Simulation summary

Crystal  Space group  System  Functional  Remark  Result  experiment
19H-SiC  P3m1, no. 156  -  PBEsol  -  volume per atom 10.4 Å^3/atom  volume = 10.34 Å³/atom (diffraction)
GaYTe<sub>2</sub>H<sub>2</sub>  Pmm2, no. 25  -  PBEsol  -  E<sub>form</sub> -0.41 eV atom⁻¹  -
HfGe<sub>2</sub>SiO<sub>8</sub>  Cmmm, no. 65  -  PBEsol  -  volume per atom 9.7 Å^3/atom  -
BiHg<sub>2</sub>Br  R-3m, no. 166  at a pressure of 4 GPa  r2SCAN  -  volume per atom 27.5 Å^3/atom  -
Ga<sub>4</sub>Pt<sub>4</sub>YLa  P4mm, no. 99  at a pressure of 8 GPa  r2SCAN  -  volume per atom 17.9 Å^3/atom  -
NbTaN<sub>2</sub>  Amm2, no. 38  -0.5% strain applied along the [100] axis  PBE  -  average DOS within approximately ±0.4 eV of the Fermi level 0.188 states/eV per atom; ΔE vs. the undeformed cell 0.547 meV atom⁻¹; σ<sub>uniaxial</sub> (tensile > 0) -2.806 GPa  -
NbTaSe<sub>5</sub>  I4mm, no. 107  -  SevenNet-l3i5 (machine-learned potential)  without LO-TO splitting  highest phonon wavenumber at q = 0 (without LO–TO splitting) 277 cm^-1  -
SnOsO  Pmn2<sub>1</sub>, no. 31  under biaxial strain of +2.4% in the (001) plane  PBEsol  -  first-shell O bond distance (max.) 2.263 Å  -
AlGaYN<sub>3</sub>  Cm, no. 8  -1.5% strain applied along the [100] axis  PBE  -  lowest Γ-point phonon frequency excluding acoustic modes (imaginary reported as negative) 132.8 cm^-1; ⟨ε<sub>∞</sub>⟩ 5.844; long-wavelength refractive index n<sub>∞</sub> averaged over polarisation directions 2.417  -
WTaTe<sub>8</sub>  P422, no. 89  -1.5% strain along [001], no Poisson relaxation  r2SCAN  -  average DOS within approximately ±0.2 eV of the Fermi level 0.321 states/eV per atom  -
Al<sub>2</sub>InN<sub>3</sub>  Cc, no. 9  under biaxial strain of +1.5% in the (010) plane  PBEsol  -  lattice constant a 9.884 Å; unit-cell edge length b 5.581 Å; c lattice constant 6.199 Å; mass per unit volume 4.801 g/cm^3; average nearest-neighbor distance 1.937 Å; distance from nitrogen to the closest atom in its first coordination shell 1.876 Å  -
Mg2Pb3Se5  I4/mmm  +0.8% uniaxial strain along [100]  PET-OMat-S (machine-learned potential)  -  ΔE vs. the undeformed cell 0.291 meV atom⁻¹; σ<sub>uniaxial</sub> (tensile > 0) 0.428 GPa  -
Ga<sub>2</sub>InAlS<sub>6</sub>  R3, no. 146  -  GW (G0W0 from PBE)  doubtful: the step to a band edge, which was taken from another method's bands, may not hold here  computed VBM–CBM gap 1.78 eV  -
Ag<sub>2</sub>AuIr  Pmm2, no. 25  -  PET-OMat-S (machine-learned potential)  -  shear modulus (VRH average) 29.06 GPa; VRH-averaged elastic modulus E 81.86 GPa; Hill-averaged Poisson ratio 0.409; v<sub>L</sub> (polycrystal) 3.545 km s⁻¹; transverse sound velocity v<sub>t</sub> of the polycrystalline aggregate 1.394 km s⁻¹; Debye temperature (elastic) 183.7 K  -
NbReS4  P-6m2  -  PBE  -  average DOS within approximately ±0.2 eV of the Fermi level 0.707 states/eV per atom; spin polarization near E<sub>F</sub> 10.83 %; maximum site-projected spin moment 0.193 μ_B  -
ZrHfSc<sub>4</sub>Ba<sub>2</sub>O<sub>12</sub>  Pm, no. 6  at a pressure of 8 GPa  PBEsol  -  first-shell Ba bond distance (max.) 2.769 Å; (V − V<sub>0</sub>)/V<sub>0</sub> -4.326 %  -
SnNi<sub>2</sub>Sc<sub>2</sub>Te  R3m, no. 160  -  mBJ  doubtful: the gap is so narrow that the bands may be inverted  effective mass of electrons 0.78 mₑ  -
CoInTeSe  P3m1, no. 156  -  PET-OMat-S (machine-learned potential)  -  E<sub>form</sub> -0.21 eV atom⁻¹  -
Al<sub>3</sub>SbAs<sub>2</sub>  P3m1, no. 156  [11-20]–[1-100] shear strain: +2.25%  GW (G0W0 from LDA)  -  computed VBM–CBM gap 0.88 eV  -
AgNa<sub>3</sub>H<sub>4</sub>O<sub>4</sub>  Cm, no. 8  -0.75% strain applied along the [010] axis  PBEsol  -  lattice constant a 10.89 Å; unit-cell edge length b 6.891 Å; c lattice constant 3.390 Å; mass per unit volume 3.293 g/cm^3; average nearest-neighbor distance 1.427 Å; distance from silver to the closest atom in its first coordination shell 2.399 Å  -
Pd3AlPb2I2  Imm2  -  LDA  -  average DOS within approximately ±0.2 eV of the Fermi level 0.325 states/eV per atom  -
CoRuTaTi  Pmmm, no. 47  in the unit cell of TiTaRuAl  r2SCAN  -  average DOS within approximately ±0.2 eV of the Fermi level 0.767 states/eV per atom; mean Fermi speed 3.882 10⁵ m/s; spin polarization near E<sub>F</sub> 4.33 %; maximum site-projected spin moment 1.834 μ_B  -
Ti<sub>2</sub>LaKO<sub>6</sub>  P4/mmm, no. 123  under biaxial strain of -2.4% in the (001) plane  PBE  -  ΔE vs. the undeformed cell 14.69 meV atom⁻¹; average in-plane stress (tensile positive) -8.042 GPa  -
PbGe<sub>7</sub>  P3m1, no. 156  -  MACE-MPA-0 (machine-learned potential)  -  c<sub>44</sub> 24.78 GPa; Hill-averaged Poisson ratio 0.294; v<sub>L</sub> (polycrystal) 4.141 km s⁻¹; transverse sound velocity v<sub>t</sub> of the polycrystalline aggregate 2.237 km s⁻¹; Debye temperature (elastic) 252.6 K  -